Ga3AsSb2 in P3m1, #156 by r2SCAN+D3(BJ)-ATM → V/N 26.5 A^3/atom
W3MoSSe7 in P3m1, #156, -1% equibiaxial strain in (0001) by rev-vdW-DF2 → V/N 19.9 A^3/atom
MnFeNi6 in Cmmm, #65, +3% equibiaxial strain in (001) by MACE-MPA-0 (machine-learned potential) → V/N 11.6 A^3/atom
B2NSb in P-6m2, #187 by rev-vdW-DF2 → V/N 15.7 A^3/atom
Mo2Re2S7Se in P3m1 by PBE+D3(BJ) → V/N 17.3 A^3/atom
Ga2AlP2N in P3m1 by MACE-MPA-0+D3(BJ) (machine-learned potential) → V/N 17.0 A^3/atom
wurtzite BP in P63mc, +3% uniaxial strain along [11-20] by GFN1-xTB (tight binding) → V/N 12.2 A^3/atom; vs observed: unstrained BP (F-43m): volume = 11.77 Å³/atom (diffraction)
La2ScFeO6 in P4/mmm, #123 by GGA-PBE → V/N 12.5 A^3/atom
Ta3Nb3CN5 in Cm, #8 by GGA-PBE → V/N 10.9 A^3/atom
HfRu3Nb2N6 in P3m1, #156 by MACE-MPA-0 (machine-learned potential) (remark: doubtful: it relaxed to a cell whose proportions differ from the given one's by over 8%) → V/N 11.5 A^3/atom
Ti12In2TlSn in P-6m2, #187 by r2SCAN meta-GGA → V/N 18.0 A^3/atom
Sb2GaP2As in P3m1, #156 by GGA-PBE → V/N 30.6 A^3/atom